Experimentally, Fe2BP3O12 (P63/m) has a volume of 11.52 Å³/atom (293 K, diffraction). At the BEEF-vdW level, Fe2BP3O12 (P63/m) shows a mean atomic volume of 12.0 Å^3/atom. According to PBE+U, rubidium iron molybdate (RbFeMo₂O₈) (P-3m1, trigonal) has a mean atomic volume of 18.7 Å^3/atom. At the BLYP level, samarium niobate (SmNbO₄) (C2/c, monoclinic) shows a mean atomic volume of 13.9 Å^3/atom. In experiments on Ni2Si (Pnma), the volume is 10.87 Å³/atom (diffraction). At the PBEsol level, orthorhombic dinickel silicide shows a mean atomic volume of 10.6 Å^3/atom. As measured, VAlTe2O8 (P21/c) has a volume of 13.05 Å³/atom (298 K, diffraction). At the r2SCAN+D3 level, VAlTe₂O₈ (P2₁/c, monoclinic) shows a mean atomic volume of 12.7 Å^3/atom. In experiments on SrSeO4 (P21/c), the volume is 14.52 Å³/atom (diffraction). According to AM05, strontium selenate (SrSeO₄) (P2₁/c, monoclinic) has a mean atomic volume of 14.8 Å^3/atom. According to PBE, PdCs₂Se₈ (I4₁/acd, tetragonal) has a mean atomic volume of 36.5 Å^3/atom. According to r2SCAN0, B2 AlSc has a mean atomic volume of 19.0 Å^3/atom.